DFT results

monoclinic ScLuAl2Se6 (space group P2_1/c); SCAN; effective mass of electrons: 1.27 mₑ
SrBi2Te4, two-dimensional (2D) nanosheet; PBEsol; EA: 4.46 eV
trigonal Ti5TaAl2C4 (space group P3m1), +1.2% biaxial strain parallel to (0001); revTPSS; N(E) within ~0.4 eV of EF: 0.321 states/eV per atom
YCr5Fe7 (space group Imm2), -2% biaxial strain in the (001) plane; rSCAN (remark: doubtful); net spin moment: 0.73 μB per atom
rhombohedral Mg2BVO6 (space group R3); PET-MAD-S 1.6 (machine-learned potential); atomic volume: 9.5 Å3/atom
LaAu2Si2 (space group I4/mmm), -1% biaxial strain in the (001) plane; r²SCAN; atomic volume: 19.4 Å3/atom [experiment: unstrained LaAu2Si2 (I4/mmm): volume 19.15 Å³/atom (diffraction)]
enargite-type copper selenophosphate, +0.5% biaxial strain parallel to (100); r²SCAN; atomic volume: 20.5 Å3/atom [experiment: unstrained Cu3PSe4 (Pmn21): volume 20.45 Å³/atom (diffraction)]
orthorhombic AuCdSi8 (space group Cmmm); PET-OMat-S (machine-learned potential) (remark: doubtful: it relaxed to a cell whose proportions differ from the given one's by over 8%); Hill-averaged shear modulus GH: 25.38 GPa; Young's modulus (Voigt–Reuss–Hill average): 69.06 GPa
trigonal PbSi5C3Ge3 (space group P3m1); PBE; N(E) within ~0.4 eV of EF: 0.106 states/eV per atom
monoclinic chromium(II) fluoride (CrF2) (space group P2_1/c); PBE+D3(BJ); net spin moment: 1.33 μB per atom
MnGaTe2I (space group P2/m); PBE+U; net spin moment: 0.00 μB per atom
rhombohedral Zn2SnGeO6 (space group R3), -1.5% biaxial strain parallel to (0001); PBE; strain energy: 6.094 meV atom⁻¹; mean in-plane stress σ∥ (positive = tensile): -5.824 GPa
orthorhombic CaMgAsCl (space group Pmm2); PBEsol; formation energy: -1.27 eV per atom
tetragonal SeMoO6 (space group P4/mmm), at a pressure of 2.5 GPa; PBEsol; N(E) within ~0.2 eV of EF: 0.440 states/eV per atom
Sc3AlO6 (space group Cm), on the lattice of Ga3AlO6; PBEsol (remark: doubtful); calculated direct gap Eg,dir: 4.580 eV
tetragonal FeNi2 (space group I4/mmm), +1.6% biaxial strain parallel to (001); SevenNet-0 (machine-learned potential); atomic volume: 10.9 Å3/atom
SrMn2BiO6 (space group I4mm), -2.4% uniaxial strain along [100]; r²SCAN; atomic volume: 11.5 Å3/atom
indium monoselenide (InSe), two-dimensional (2D) nanosheet; PBE+D3(BJ)+SOC; ionisation energy: 5.90 eV
monoclinic Cd4SSeTe2 (space group C2/m); PBE; N(E) within ~0.2 eV of EF: 0.281 states/eV per atom
D022 NbPd3; PBE; atomic volume: 15.6 Å3/atom [experiment: volume 15.01 Å³/atom (diffraction)]
PtCoNiSi6 (space group I4mm); PBE; N(E) within ~0.2 eV of EF: 0.164 states/eV per atom
orthorhombic Na2LiTe3 (space group Cmcm); PW91; N(E) within ~0.4 eV of EF: 0.355 states/eV per atom
α-cristobalite germanium dioxide, +1% [110] uniaxial strain; SevenNet-0 (machine-learned potential); atomic volume: 15.8 Å3/atom [experiment: unstrained GeO2 (P42/mnm): volume 9.20 Å³/atom (diffraction)]
Mg3Zn2O5 (space group R-3m); HSEsol; calculated bandgap energy: 4.64 eV
trigonal CdZnSeTe (space group P3m1); PBE; atomic volume: 29.4 Å3/atom
MgCdGeSiO6 (space group R3); LDA; calculated bandgap energy: 3.08 eV
quartz (silica) (space group P3_221), +1.2% biaxial strain parallel to (10-10); PBE; strain energy: 0.864 meV atom⁻¹; mean in-plane stress σ∥ (positive = tensile): 1.065 GPa
Ti5Co11 (space group P4mm), +1.6% biaxial strain in the (100) plane, other dimensions held; PBEsol; mean distance to the closest neighbouring atom: 2.465 Å; smallest first-neighbour distance of titanium: 2.394 Å; longest Ti–neighbour distance in the first coordination sphere: 2.870 Å
monoclinic SnSi5 (space group P2_1/m), -1% biaxial strain parallel to (001); GFN1-xTB (tight binding); strain energy: 2.172 meV atom⁻¹; mean in-plane stress σ∥ (positive = tensile): -1.498 GPa
tetragonal SnPbGe2 (space group P-4m2), +1.5% [100] uniaxial strain; SCAN; N(E) within ~0.2 eV of EF: 0.101 states/eV per atom; strain energy: 1.335 meV atom⁻¹; σ_uniaxial (tensile > 0): 1.025 GPa
trigonal Ga4TeSe3 (space group P3m1); PBE+D3(BJ) (remark: without LO-TO splitting); highest Γ-point phonon frequency: 302 cm-1
monoclinic GeSi5C5Sn (space group Cm); LDA; atomic volume: 12.3 Å3/atom